With HSE06+D3, we obtain for red bronze KMo3O9 (C2/m) a ΔE_f of -1.92 eV atom⁻¹. With DFT (PBEsol), we obtain for antifluorite Be2C a ΔE_f of -0.26 eV atom⁻¹. In experiments on Be2C (Fm-3m), the formation enthalpy is -117 kJ/mol (at 298 K, by solution calorimetry). With revPBE+D3, we obtain for Ag8SiS6 (Pna2_1) (remark: it relaxed far from the starting structure) a ΔE_f of -0.20 eV atom⁻¹. With PBE+D3, we obtain for Tl2TeBr6 (P4/mnc) (remark: D3 may have made this false) a ΔE_f of -0.65 eV atom⁻¹. With r2SCAN+D3, we obtain for wurtz-stannite Cu2MgSiS4 a ΔE_f of -0.85 eV atom⁻¹. With DFT (PBEsol), we obtain for Lu5In3 (P6_3/mcm) a ΔE_f of -0.36 eV atom⁻¹. With HSE06+D3, we obtain for A15 V3Si a ΔE_f of -0.62 eV atom⁻¹. As measured, it has a formation enthalpy of -154.9 kJ/mol (cubic). With revPBE+D3, we obtain for CsCl-type YAu a ΔE_f of -0.84 eV atom⁻¹. With revPBE, we obtain for NbSe3 (P2_1/m) (remark: it relaxed far from the starting structure) a ΔE_f of -0.62 eV atom⁻¹. With SCAN, we obtain for AsI3 (R-3) (remark: it relaxed far from the starting structure) a ΔE_f of -0.20 eV atom⁻¹. When it is measured, the formation enthalpy is -57 kJ/mol, or -0.148 eV/atom (298 K). Calculations on stephanite (Ag5SbS4) with OFR2 yield a ΔE_f of -0.13 eV atom⁻¹. With HSEsol, we obtain for TaCl3 (C2/m) a ΔE_f of -1.37 eV atom⁻¹. In the lab, TaCl3 (phase not stated) shows a formation enthalpy of -130.5 kcal/mol, or -1.415 eV/atom (298 K). Calculations on hauerite (MnS2) with PBE0 yield a ΔE_f of -0.78 eV atom⁻¹. In experiments on it, the formation enthalpy is -223.9 kJ/mol, or -0.7735 eV/atom (298 K). Calculations on GdIn3 (Pm-3m) with r2SCANh yield a ΔE_f of -0.54 eV atom⁻¹. With optB86b-vdW, we obtain for NaCeP2Se6 (P2_1/c) a ΔE_f of -0.74 eV atom⁻¹. Calculations on orthorhombic SnS (Pnma) with r2SCAN+rVV10, corrected for spin-orbit coupling yield a ΔE_f of -0.51 eV atom⁻¹. As measured, it has a formation enthalpy of -100 kJ/mol (298 K).